DFT results

- 1T-hafnium diselenide [P-3m1], under +4.5% shear between [1-100] and [0001]: DFT-LDA calculated smallest direct gap 1.281 eV; vs experiment: unstrained HfSe2 (1T, P-3m1): smallest direct gap 2.02 eV (reflectivity)
- wurtzite indium phosphide, (10-10) biaxial strain, ε = -1.5%: evGW0@PBEsol calculated smallest direct gap 1.337 eV; vs experiment: InP (P63mc): band gap 1.42 eV (nanostructure, 300 K, photoluminescence)
- CsRb3Br8 [Cm]: DSH calculated smallest direct gap 3.594 eV
- Hg2Cd4SeTe5 [P3m1], at the lattice parameters of Hg2Zn4SeTe5: B3PW91 calculated smallest direct gap 0.885 eV